RhSnYb in P-62m, (0001) slab, top layer Rh2Sn3, then Yb3Rh
functional: r²SCAN
work function: 4.55 eV

A15 Nb3Si in Pm-3n, (100) slab, top layer a half layer of Nb, then Nb2Si
functional: r²SCAN
work function: 3.80 eV

Bi10Ca11 in I4/mmm, (101) slab, top layer a half layer of Ca, then 2 Bi
functional: r2SCAN+rVV10
work function: 3.81 eV

Ag4Ca in I4/m, (121) slab, top layer Ag4Ca, then Ag4Ca
functional: r²SCAN
work function: 3.48 eV

MnNbSe4V in Cm, (20-1) slab, top layer Se, then Se and Nb
functional: r²SCAN
work function: 4.47 eV

Ni3Pd7 in C2/m, (11-2) slab, top layer Ni3Pd7, then Ni3Pd7
functional: r²SCAN
work function: 4.84 eV

Ge2Ir3La in P6/mmm, (11-21) slab, top layer LaIr2Ge2, then Ir
functional: r²SCAN
work function: 4.18 eV

Ag2CrO2 in P-3m1, (10-10) slab, top layer AgO, then Cr
functional: r²SCAN
work function: 4.55 eV

Dy5Tl3 in P63/mcm, (10-10) slab, top layer DyTl, then Dy
functional: r²SCAN
work function: 3.57 eV

BHf3N3Zr in Pm-3m, (210) slab, top layer HfB (out of Hf2BN), then HfZrN2
functional: r²SCAN
work function: 3.78 eV

SSc2Te in R3m, (0001) slab, top layer a half layer of Te, then Sc
functional: r²SCAN
work function: 4.58 eV

MgZrZnGa in Pmmm, (010) surface, ending in ZrZn over MgGa
functional: r²SCAN
work function: 3.91 eV

CoSn-type iron monostannide, (10-10) slab, top layer FeSn, then Sn
functional: r²SCAN
work function: 4.38 eV
measured: FeSn (hexagonal kagome (alternating Fe3Sn and Sn2 layers), P6/mmm): work function 4.1 eV (film, (0001) face, secondary electron cut-off photoemission)

Sc3Zn5 in I4/mmm, (001) surface, ending in ScZn over 2 Zn
functional: r²SCAN
work function: 3.28 eV

BCu2S3 in Cc, (110) slab, top layer a half layer of CuS, then CuS and S
functional: r²SCAN
work function: 5.33 eV

S27Sb17 in P1, (001) slab, top layer 2 S (out of 3 S), then 3 Sb
functional: r2SCAN+rVV10
work function: 5.08 eV